Computed values

Al4Ni3Co (space group #123) was studied in rVV10, where its density of states within about 0.2 eV of the Fermi energy equals 0.465 states/eV per atom, its spin polarisation in the vicinity of the Fermi level equals -7.34 % and its largest single-site spin moment (m_max) equals 0.651 μB.
CuNb2 (space group #194) was studied in SCAN, where its density of states within about 0.2 eV of the Fermi energy equals 0.867 states/eV per atom.
IrTa (space group #63) was studied in LDA, where its density of states within about 0.2 eV of the Fermi energy equals 0.609 states/eV per atom and its mean carrier speed at the Fermi energy equals 3.816 10⁵ m/s.
Within HSE, CaN6 (space group #70) is found to have a calculated VBM–CBM gap of 4.77 eV.
Within MACE-MPA-0 (machine-learned potential), SnNb3Te6 (space group #182) is found to have a GH of 20.95 GPa, a Young's modulus (Voigt–Reuss–Hill average) of 52.15 GPa, an elastic stiffness c11 of 83.17 GPa, an elastic stiffness c12 of 19.13 GPa, an elastic stiffness c13 of 20.06 GPa and an elastic stiffness c33 of 39.55 GPa.
Within r2SCAN+D3(BJ), SbGa3Se6 (space group #11) is found to have a me* of 0.39 m0.
SnPtCoU2 (space group #26) was studied in PET-OMat-S (machine-learned potential) (remark: doubtful: it relaxed to a cell whose proportions differ from the given one's by over 8%), where its formation enthalpy equals -0.40 eV per atom.
K3TeF (space group #221) was studied in PBEsol+D3(BJ), where its cell volume per atom equals 26.6 Å³ per atom.
K2AlF6 (space group P-3m1) (at 5 GPa) was studied in r²SCAN, where its density of states within about 0.2 eV of the Fermi energy equals 1.362 states/eV per atom.
AgAcTeO6 (space group #149) was studied in GGA-PBEsol, where its formation enthalpy equals -1.52 eV per atom.
Within PET-OMAD-S (machine-learned potential), VMo3B4 (space group Cmc21) (Cmc21 order with 50% unlike pairs) is found to have a K0 of 280 GPa.
RuTiSi (space group #189) was studied in r²SCAN, where its cell volume per atom equals 14.2 Å³ per atom. In experiments on RuTiSi (Ima2), the volume is 14.16 Å³/atom (diffraction).
Within HSE06+D3, Nb2Te9 (space group #15) is found to have an avg. 1NN shell distance (Te site) of 2.780 Å.
Al2AgTe4 (space group #111) was studied in AM05, where its calculated VBM–CBM gap equals 0.00 eV.
Within r²SCAN, CuMnO2 (space group P-1) is found to have a K0 of 131 GPa. When CuMnO2 (monoclinic distorted delafossite, C2/m) is measured, the bulk modulus is 116 GPa (powder, synchrotron XRD in diamond anvil cell).
inverse Heusler CoMn2Ge (-1.5% biaxial strain in the (001) plane) was studied in SevenNet-0 (machine-learned potential), where its cell volume per atom equals 11.7 Å³ per atom.